Calculations on the silver copper sulfide Ag2CuS2 (space group No. 14) (at a pressure of 8 GPa) with PBEsol yield a calculated band gap of 0.00 eV.
Calculations on C4Ge5Si (space group No. 44) with GFN1-xTB (tight binding) yield a calculated band gap of 0.00 eV.
Calculations on CrCsH6MgRb (space group No. 156) (AFM stacking of FM (10-10) layers) with HSEsol yield a calculated band gap of 2.01 eV.
With rSCAN, we obtain for Br6SbSnTl (space group No. 149) (at the lattice parameters of TlGeSbBr6) a calculated band gap of 1.91 eV.
With HISS, we obtain for Hf5MoNi4 intermetallic (space group No. 123) a calculated band gap of 0.00 eV.
Calculations on Cd4S3Te (space group Cmmm) with HSE06 yield a calculated band gap of 0.00 eV.
Calculations on the strontium calcium tin oxide SrCaSn2O6 (space group No. 123) with AM05 yield a calculated band gap of 0.95 eV.
With r2SCAN, we obtain for AlAu2Cu2Ga3Ta16 (space group No. 97) (at a pressure of 1.5 GPa) a calculated band gap of 0.00 eV.
With r2SCAN, we obtain for As2BaO6Sr (space group No. 8) a calculated band gap of 1.62 eV.
Calculations on Hg4S3Se (space group No. 115) with HSE06 yield a calculated band gap of 0.28 eV.
With B3LYP, we obtain for MgCdHg2S4 (space group Pmm2) a calculated band gap of 1.94 eV.
Calculations on the sodium lanthanum titanium oxide NaLaTi2O6 (space group No. 123) (under biaxial strain of -2% in the (100) plane) with rev-vdW-DF2 yield a calculated band gap of 1.87 eV.
With rev-vdW-DF2, we obtain for CsCN (space group Cc) (at 0.5 GPa) a calculated band gap of 4.86 eV.
Calculations on Pd3Ag2 intermetallic (space group No. 123) (under biaxial strain of +2% in the (001) plane) with PBEsol yield a calculated band gap of 0.00 eV.
Calculations on HfSe5Te5Ti4 (space group No. 156) with HSE06 yield a calculated band gap of 0.00 eV.
Calculations on Ca3Ga2O6 (space group I4/mmm) (+2% uniaxial strain along [100], other dimensions held) with HSE06 yield a calculated band gap of 3.13 eV.
Calculations on ClGeH2I (space group No. 33) (at a pressure of 2 GPa) with HSE06+D3 yield a calculated band gap of 4.42 eV.
With LDA (VWN), we obtain for the lead lanthanum niobium oxide PbLa2Nb2O9 (space group No. 139) a calculated band gap of 1.45 eV.
Calculations on Mg2CdAs2O8 (space group P-1) with HSE06 yield a calculated band gap of 4.49 eV.
Calculations on Al4GeO10Zr (space group No. 38) with PBEsol yield a calculated band gap of 3.87 eV.
With WC, we obtain for HfCu2 intermetallic (space group No. 139) (at the lattice parameters of HfAu2) a calculated band gap of 0.00 eV.
Calculations on AgBiSb2Te4 (space group No. 47) with AM05 yield a calculated band gap of 0.00 eV.
Calculations on AsIn4NP2 (space group No. 115) (Pmm2 ordering, 57% unlike pairs) with HISS yield a calculated band gap of 0.62 eV.
With LDA, we obtain for AuIn2 intermetallic (space group No. 225) ([111] axis strained by +1.5%, remaining dimensions unchanged) a calculated band gap of 0.00 eV. When unstrained AuIn2 (Fm-3m) is measured, the band gap is 0 eV (a metal, no gap).
Calculations on AuBr2ClK2Rb2 (space group No. 10) ((001)-plane biaxial strain: +3.6%, cell clamped out of plane) with revPBE0 yield a calculated band gap of 4.58 eV.
Calculations on As2GaInORb2 (space group No. 8) (at a pressure of 1 GPa) with HSE06 yield a calculated band gap of 1.75 eV.
Calculations on the sodium lithium actinium phosphide NaLi2AcP2 (space group No. 164) (-1.6% uniaxial strain parallel to [0001]) with HSE12 yield a calculated band gap of 1.70 eV.
With r2SCAN, we obtain for Pt4CoCuAl6 intermetallic (space group No. 139) a calculated band gap of 0.00 eV.
Calculations on Cu2HgPbS2Te2 (space group No. 42) with optB88-vdW yield a calculated band gap of 0.00 eV.
Calculations on As3B5PSb (space group No. 160) (under biaxial strain of +0.5% in the (0001) plane) with HSE06 yield a calculated band gap of 1.13 eV.
Calculations on the calcium hafnium bismuth oxide Ca2HfBiO6 (space group No. 14) with mBEEF yield a calculated band gap of 0.00 eV.
Calculations on C4H5N3S (space group P-1) with r2SCAN+D3(BJ) yield a calculated band gap of 4.02 eV.